GeInSbS₄ (space group I4̄m2) / r²SCAN / density of states within about 0.2 eV of the Fermi level 0.112 states/eV per atom
YSc₂InN₄ (space group I4/mmm), +2.25% axial strain along [100] at fixed cross-section / GGA-PBEsol (remark: without LO-TO splitting) / highest zone-center phonon 535 cm⁻¹
GeSi2C2 (space group R3m) / DFT-LDA / density of states within about 0.2 eV of the Fermi level 0.242 states/eV per atom
SrPbSe₂ (space group R3̄m) / GGA-PBE / formation energy -1.3 eV per atom
tausonite (SrTiO₃), [111] axis strained uniaxially by -1.2% / GGA-PBEsol / lattice constant a 3.888 Å / density 5.184 g/cm³ / mean distance to the nearest neighbour 2.102 Å / shortest distance from Ti to its first shell of neighbours 1.944 Å / longest distance from Ti to its first shell of neighbours 1.944 Å / mean transverse strain 0.299 %; vs experiment: unstrained SrTiO3 (Pm-3m): a = 3.91 Å (single crystal, substrate, X-ray diffraction), density 5.11 g/cm³ (theoretical full density)
In3ClBr2 (space group P-6m2) / GGA-PBE / lowest optical phonon at the zone centre (negative if imaginary) 19.06 cm⁻¹
NbPbS₂ (space group P6₃/mmc) / GGA-PBEsol / volume 21 Å³ per atom
SnSiO₄ (space group P2), [010] axis strained uniaxially by -0.75% / PET-OMat-S (machine-learned potential) / volume 16 Å³ per atom
CoCuAl5 (space group Cm), -1.2% uniaxial strain along [010] / GGA-PBEsol / density of states within about 0.2 eV of the Fermi level 0.365 states/eV per atom / energy relative to the unstrained cell 1.334 meV/atom / uniaxial stress, positive in tension -2.605 GPa
CrMoN₂ (space group P4/mmm) / GGA-PBEsol / density 7.869 g/cm³ / mean distance to the nearest neighbour 2.091 Å / lattice constant a 2.980 Å / lattice constant c 4.181 Å / mean distance from the Cr site to its 6 nearest neighbours 2.102 Å
LiHNb₂O₆ (space group R3) / GGA-PBE (remark: without LO-TO splitting) / highest zone-center phonon 1228 cm⁻¹
VReSe₂S₂, freestanding sheet, uniaxial strain of +1% in the sheet plane, transverse to the shortest primitive vector / GGA-PBEsol / calculated smallest direct gap 1.159 eV
RuTi (space group Pm3̄m) / DFT-LDA / volume 14 Å³ per atom; vs experiment: volume 14.42 Å³/atom (diffraction)
BaSe2 (space group Cmcm) / PET-OMat-S (machine-learned potential) / volume 37 Å³ per atom; vs experiment: BaSe2 (C2/c): volume 33.10 Å³/atom (diffraction)
BiI (space group Fm3̄m) / DFT-LDA / density of states within about 0.2 eV of the Fermi level 0.791 states/eV per atom / mean Fermi velocity 10.94 10⁵ m/s / energy relative to the C2/m structure 498.0 meV/atom
YC6 (space group P63/mmc) / GGA-PBEsol / calculated band gap 0.0 eV
brannerite-type CdV₂O₆, +3% equibiaxial strain in (010), other strain components zero / revPBE / electron effective mass 1.83 electron masses
rhombohedral Th₂Co₁₇ / r²SCAN / calculated band gap 0.0 eV
Fe₉PtPdNi (space group Amm2) / EAM (force field) / bulk modulus 137 GPa
SnSe (space group Fm3̄m), with the lattice vectors of GeSe / CHGNet 0.3.0 (machine-learned potential) / elastic constant C11 263.5 GPa / elastic constant C12 129.4 GPa / elastic constant C44 -7.84 GPa
In₄PAsSb₂ (space group I4̄), -0.75% (001) biaxial strain / PET-OMat-S (machine-learned potential) / energy relative to the unstrained cell 0.686 meV/atom / mean in-plane stress, positive in tension -0.463 GPa
Ga₃P₂As (space group I4̄m2) / optB88-vdW (remark: doubtful: it includes the strain energy of another functional's geometry) / formation energy -0.4 eV per atom
Hf3ZrSe8 (space group P-42m) / GGA-PBEsol (remark: without LO-TO splitting) / highest zone-center phonon 235 cm⁻¹
Cr₂O₃ (space group R3̄c) / GGA-PBE (remark: doubtful) / hole mass (harmonic mean over directions) 2.882 m_e
VSnSe₄, freestanding sheet, under an in-plane biaxial strain of +1.6% / r²SCAN / density of states within about 0.2 eV of the Fermi level 0.359 states/eV per atom
beta-MoB (space group Cmcm), at 10 GPa / r²SCAN / longest distance from B to its first shell of neighbours 1.830 Å / change in volume -2.876 %
Pb2RuSnO6 (space group P4/mmm) / SevenNet-l3i5 (machine-learned potential) / lowest optical phonon at the zone centre (negative if imaginary) -98.85 cm⁻¹
Zn₂HfSnO₆ (space group R3) / SevenNet-l3i5+D3(BJ) (machine-learned potential) / volume 12 Å³ per atom
Ni3GaC (space group Pm-3m) / GGA-PBE / density of states within about 0.2 eV of the Fermi level 0.476 states/eV per atom
LiCuHf₄S₈ (space group F4̄3m) / GGA-PBE / density of states within about 0.4 eV of the Fermi level 0.356 states/eV per atom
InGaAl2P4 (space group P-42m), -1.2% uniaxial strain along [001] / GGA-PBE / calculated band gap 1.5 eV
TiAl (space group P6̄m2), -1% (0001) biaxial strain / GGA-PBE / volume 16 Å³ per atom